{"compound": "rhombohedral pyrochlore La3Zn2Sb3O14", "method": "r2SCAN", "formation energy [eV atom⁻¹]": -2.4}
{"compound": "BiPtBr", "space_group": "P4/nmm, #129", "method": "r²SCAN+D4", "magnetic moment per atom [μB per atom]": 0.0}
{"compound": "LiHoIn2", "space_group": "Fm-3m", "method": "r2SCAN", "average volume per atom [A^3/atom]": 23}
{"compound": "Na2NiSe2", "space_group": "Cmc21, #36", "system": "gap: own, wavelength: 589, thickness: 500", "method": "r²SCAN with independent particles and r²SCAN's gap, at long wavelengths", "long-wavelength refractive index (IPA)": 2.82, "IPA birefringence Δn(0) in the static limit": 0.772}
{"compound": "manganese tribromide", "space_group": "R3, #146", "method": "r²SCAN+rVV10", "formation energy [eV atom⁻¹]": -0.9}
{"compound": "Li9Y", "space_group": "P4/nmm, #129", "method": "r2SCAN", "frequency of the highest optical mode at q = 0 neglecting LO–TO splitting [cm-1]": 338, "minimum optical vibrational frequency [cm-1]": 29, "frequency of Y vibrating in phase with its periodic images [cm-1]": 94}
{"compound": "Ge2SeI2", "space_group": "R-3m, #166", "method": "r²SCAN+D4", "formation energy [eV atom⁻¹]": -0.2}
{"compound": "La2NI3", "space_group": "C2/c, #15", "method": "r2SCAN", "density [g/cc]": 5.62, "decomposition energy ΔEd (compound minus competing phases) [meV/atom]": 47, "E_coh per atom [eV atom⁻¹]": 4.55}
{"compound": "double perovskite barium magnesium tungstate", "space_group": "Fm-3m, #225", "system": "temperature: 600, bands: hse06, doping: 21", "method": "Boltzmann transport with scattering in proportion to the density of states (r²SCAN's bands fitted to HSE06's, with spin-orbit coupling)", "Seebeck coefficient α with DOS-proportional scattering at an n-type doping level of 10²¹ cm⁻³ and 600 K [μV K⁻¹]": -95, "S (p-type, 10²¹ cm⁻³, 600 K, 1/τ ∝ DOS) [μV K⁻¹]": 209}
{"compound": "PtRhSeBr5", "space_group": "P-1", "method": "r²SCAN+rVV10", "density [g/cc]": 6.24, "decomposition energy ΔEd (compound minus competing phases) [meV/atom]": 6, "E_coh per atom [eV atom⁻¹]": 3.21}
{"compound": "HgZnSiTe4", "space_group": "I-4, #82", "method": "r²SCAN+rVV10", "remark": "without LO-TO splitting", "highest phonon wavenumber at q = 0 (without LO–TO splitting) [cm-1]": 375}
{"compound": "Lu5Si3", "space_group": "P63/mcm, #193", "method": "r2SCAN", "formation energy [eV atom⁻¹]": -0.8}
{"compound": "CsPd2Sb2", "space_group": "C2/m, #12", "method": "r2SCAN", "electron-phonon resistivity at 300 K [μΩ-cm]": 56}
{"compound": "ordered W0.5Mo0.5O3", "space_group": "Pc, #7", "method": "r²SCAN, of the electrons alone, at long wavelengths", "optical birefringence": 0.370, "refraction index": 2.373}
{"compound": "NaCu3Sb5", "space_group": "P6/mmm", "method": "r2SCAN", "average volume per atom [A^3/atom]": 24}
{"compound": "Lu4ReTe2", "space_group": "R-3m", "method": "r²SCAN+rVV10", "largest atomic magnetic moment [Bohr magnetons]": 0.21, "net magnetization [T]": 0.06, "modulus of the electron spin polarization P(EF) [%]": 14, "ferromagnetic stabilization energy relative to the lowest competing magnetic order [meV per magnetic atom]": 5}
{"compound": "C15 MgZn2", "method": "r2SCAN", "density [g/cc]": 5.34, "decomposition energy ΔEd (compound minus competing phases) [meV/atom]": 10, "E_coh per atom [eV atom⁻¹]": 1.71, "Fermi-level density of states [per eV per atom]": 0.18, "expt.": "MgZn2 (η', distorted Ni2In (B8_2) type, P21/m): density 4.34 g/cm³ (density from lattice constants, precipitate in Al-Zn-Mg alloy, electron diffraction)"}
{"compound": "GaPH2Br2", "space_group": "Imm2", "method": "r2SCAN", "formation energy [eV atom⁻¹]": -0.5}
{"compound": "CsLa2CuSe4", "space_group": "Cmcm, #63", "method": "r2SCAN", "static dielectric constant κ": 13}
{"compound": "PdPtTe3", "space_group": "R-3m, #166", "method": "optB86b-vdW", "average volume per atom [A^3/atom]": 24}
{"compound": "Ni3InPbS2", "space_group": "R-3m, #166", "method": "r2SCAN", "magnetic moment per atom [μB per atom]": 0.0}
{"compound": "zinc blende aluminum nitride", "method": "HSE06", "average volume per atom [A^3/atom]": 10, "expt.": "AlN (P63mc): volume 10.43 Å³/atom (diffraction)"}
{"compound": "NaInSnO4", "space_group": "Pnma, #62", "method": "r2SCAN", "bulk modulus [GPa]": 118}
{"compound": "LaFeBeB", "space_group": "Pc", "method": "r²SCAN+rVV10", "density [g/cc]": 5.93, "decomposition energy ΔEd (compound minus competing phases) [meV/atom]": 256, "E_coh per atom [eV atom⁻¹]": 4.86, "Fermi-level density of states [per eV per atom]": 0.60}
{"compound": "CsCu2I3", "space_group": "Cmcm", "method": "r2SCAN", "remark": "without LO-TO splitting", "highest phonon wavenumber at q = 0 (without LO–TO splitting) [cm-1]": 151}
{"compound": "rock salt zirconium monohydride", "method": "r2SCAN", "density [g/cc]": 6.33, "decomposition energy ΔEd (compound minus competing phases) [meV/atom]": 126, "E_coh per atom [eV atom⁻¹]": 4.37, "Fermi-level density of states [per eV per atom]": 0.78}
{"compound": "Sc2Ta4O2Se11", "space_group": "C2/m, #12", "method": "r²SCAN+rVV10", "formation energy [eV atom⁻¹]": -1.4}
{"compound": "uranyl metavanadate", "space_group": "Pnma, #62", "method": "r²SCAN+rVV10", "remark": "without LO-TO splitting", "highest phonon wavenumber at q = 0 (without LO–TO splitting) [cm-1]": 1041}
{"compound": "RbGdS2", "space_group": "R-3m", "method": "r²SCAN+rVV10", "formation energy [eV atom⁻¹]": -2.1}
{"compound": "BaMgSi", "space_group": "Pnma", "method": "HSE06", "average volume per atom [A^3/atom]": 28, "expt.": "BaMgSi (P4/nmm): volume 27.88 Å³/atom (diffraction)"}
{"compound": "Li3Sn2Cl7", "space_group": "Cm", "method": "PBEsol", "magnetic moment per atom [μB per atom]": 0.0}
{"compound": "K3H", "space_group": "P-3m1, #164", "method": "r²SCAN+rVV10", "average volume per atom [A^3/atom]": 45}